Simulation summary

Task: estimate the optB88-vdW result for tantalum hemicarbide (001) (space group Fd3̄m) (8.8 Å film).
Answer: computed band gap E_g 0.00 eV
Experimentally, bulk Ta2C (hexagonal) has a band gap of 0 eV (metallic, no gap).

Q: What does GGA-PBE give for AlGaAs₂ (112̄0) (space group P3m1) (4.0 Å film)?
A: The computed band gap E_g is 1.90 eV.

Task: estimate the GGA-PBE result for bcc iron (space group Im3̄m).
Answer: mean atomic volume 11.3 A^3/atom
Experimentally, it has a volume of 11.73 Å³/atom (diffraction).

Q: What does GGA-PBEsol give for the W_{Mo} defect in molybdenum (6.25% W)?
A: The density of electronic states g(E) within roughly 0.4 eV on either side of the Fermi level is 0.642 states/eV per atom.

Task: estimate the GGA-PBEsol result for monoclinic cobalt monogermanide (110) (10.6 Å film).
Answer: density of electronic states g(E) within roughly 0.2 eV on either side of the Fermi level 0.784 states/eV per atom

Q: What does r²SCAN give for Zn substituting for Mg in MgO (space group Fm-3m) (1 in 16)?
A: The a-axis lattice constant is 4.200 Å, the average distance from the dopant site to its 6 nearest neighbors is 2.127 Å and the atomic volume change ΔΩ/Ω_0 is 0.384 %.

Q: What does MACE-MPA-0 (machine-learned potential) give for the O_{N} defect (site 4 of 8) in GeSi₂N₄ (space group Pm) (1 in 16)?
A: The energy of substitution is -1.86 eV.

Task: estimate the PET-MAD-S 1.6+D3(BJ) (machine-learned potential) result for BiSb3Se3Te3 (space group Cm).
Answer: E_form -0.23 eV atom⁻¹

Q: What does GGA-PBEsol give for the Au_{Tl} defect (site 2 of 3) in Tl₅Th₃ (space group Cmcm) (1 in 20)?
A: The density of electronic states g(E) within roughly 0.4 eV on either side of the Fermi level is 0.632 states/eV per atom.

Q: What does GGA-PBE give for the (010) surface of Ta3CN2 (space group Amm2) (18.5 Å film)?
A: The density of electronic states g(E) within roughly 0.2 eV on either side of the Fermi level is 0.344 states/eV per atom.

Q: What does GGA-PBE give for zinc-blende beryllium selenide (space group F4̄3m)?
A: The a-axis lattice constant is 5.178 Å, the density is 4.210 g/cm^3, the mean nearest-neighbour distance is 2.242 Å and the average distance between Se and its 4 nearest neighbours is 2.242 Å.
In experiments on BeSe (F-43m), a = 5.139 Å (sphalerite, 298 K) and the density is 4.315 g/cm³ (sphalerite).

Task: estimate the HSE result for RuTiO₄ (010) (space group Cmmm) (13.2 Å film).
Answer: largest on-site spin moment 1.151 μ_B